{"compound": "Lu2BiSbO6", "space_group": "R3", "system": "(0001) biaxial strain, ε = +1%", "method": "HSE06+BSE", "RI at 589 nm (incl. excitons)": 2.357}
{"compound": "Ga3AlP2As2", "space_group": "Fmm2", "system": "under +5.4% shear between [010] and [001]", "method": "r²SCAN", "calculated lowest direct bandgap [eV]": 1.524}
{"compound": "Au3In", "space_group": "Pm-3m", "method": "r2SCAN+SOC", "remark": "doubtful: it includes the strain energy of another functional's geometry", "E_form [eV per atom]": -0.11}
{"compound": "ZrWS4", "space_group": "P2/m", "method": "HSE06+D3(BJ)", "remark": "without LO-TO splitting", "ω_max(Γ) [cm^-1]": 399}
{"compound": "SrMn2C2", "space_group": "I4/mmm", "method": "GGA-PBEsol", "remark": "doubtful: it relaxed to a cell whose proportions differ from the given one's by over 8%", "wavenumber of the lowest-lying optical phonon at the Brillouin zone centre (negative if imaginary) [cm^-1]": 98.04}
{"compound": "LiNbO2", "space_group": "P6_3/mmc", "method": "HSE", "mean atomic volume [Å³/atom]": 9.4, "measured": "volume = 9.66 Å³/atom (diffraction)"}
{"compound": "Pb4SnS4Se", "space_group": "R-3m", "method": "OFR2", "mean atomic volume [Å³/atom]": 26.0}
{"compound": "fluorite-type LaH2", "space_group": "Fm-3m", "system": "(110) biaxial strain, ε = +3%", "method": "HSE", "calculated bandgap energy [eV]": 0.00, "measured": "unstrained LaH2 (Fm-3m): band gap = 0 eV (a metal, no gap)"}
{"compound": "Ba2CdB2O6", "space_group": "C2/m", "method": "r²SCAN", "static dielectric constant κ": 11.9}
{"compound": "Cr3Si-type Nb3Rh", "system": "(111) biaxial strain, ε∥ = +2%, ε⊥ = 0", "method": "HSE", "remark": "without LO-TO splitting", "ω_max(Γ) [cm^-1]": 308}
{"compound": "RbMgBiCl6", "space_group": "P312", "method": "PET-OMAD-S (machine-learned potential)", "stiffness matrix element C44 [GPa]": 6.35, "Voigt-Reuss-Hill Poisson ratio ν_VRH": 0.328, "longitudinal sound velocity vl (polycrystalline) [km s⁻¹]": 2.700, "transverse acoustic velocity vT in polycrystalline form [km s⁻¹]": 1.367, "ΘD (elastic) [K]": 144.1}
{"compound": "ZrTiPt2Si2", "space_group": "P-4m2", "system": "(001) biaxial strain, ε = -1.5%", "method": "sX-LDA", "calculated bandgap energy [eV]": 1.15}
{"compound": "Ca3SbBrCl2", "space_group": "P4/mmm", "method": "GGA-PBEsol", "E_form [eV per atom]": -1.86}
{"compound": "MgAg2Sn", "space_group": "P4/mmm", "method": "SevenNet-l3i5 (machine-learned potential)", "Hill shear modulus [GPa]": 8.19, "Young's modulus E in the Hill approximation [GPa]": 23.53, "stiffness matrix element C11 [GPa]": 79.46, "stiffness matrix element C12 [GPa]": 47.90, "stiffness matrix element C13 [GPa]": 55.37, "stiffness matrix element C33 [GPa]": 79.64}
{"compound": "chalcopyrite AgInSe2", "system": "(110) biaxial strain, ε = +1%", "method": "GGA-PBEsol", "wavenumber of the lowest-lying optical phonon at the Brillouin zone centre (negative if imaginary) [cm^-1]": 28.05}
{"compound": "TaIrCo4", "space_group": "F-43m", "method": "GGA-PBEsol", "magnetization M [μB/atom]": 0.87}
{"compound": "B3N2P", "space_group": "I-4m2", "system": "(110) biaxial strain, ε = +0.75%", "method": "r²SCAN", "E_strained − E_unstrained [meV per atom]": 1.598, "half-trace of the in-plane stress tensor (compression negative) [GPa]": 4.815}
{"compound": "V2Rh3", "space_group": "Immm", "system": "at 16 GPa", "method": "HSE", "mean atomic volume [Å³/atom]": 12.6}
{"compound": "W3Cr", "space_group": "Pm-3n", "method": "HSE", "calculated bandgap energy [eV]": 0.00}
{"compound": "Al2Se5", "space_group": "I4/m", "system": "(001) biaxial strain, ε = -1%", "method": "WC", "calculated lowest direct bandgap [eV]": 1.793}
{"compound": "Cu2InAlSe2S2", "space_group": "P1", "method": "HISS", "calculated bandgap energy [eV]": 2.39}
{"compound": "InCu", "space_group": "P63/mmc", "method": "HSE03", "remark": "without LO-TO splitting", "ω_max(Γ) [cm^-1]": 240}
{"compound": "SnHgSeTe", "space_group": "Pmc2_1", "method": "optB88-vdW", "electronic density of states near the Fermi level (within about 0.2 eV) [states/eV per atom]": 0.281, "Hill shear modulus [GPa]": 12.79, "Young's modulus E in the Hill approximation [GPa]": 32.94, "Voigt-Reuss-Hill Poisson ratio ν_VRH": 0.288}
{"compound": "ZrVP", "space_group": "P-62m", "system": "fixed ZrMoP cell", "method": "HSE", "calculated bandgap energy [eV]": 0.00}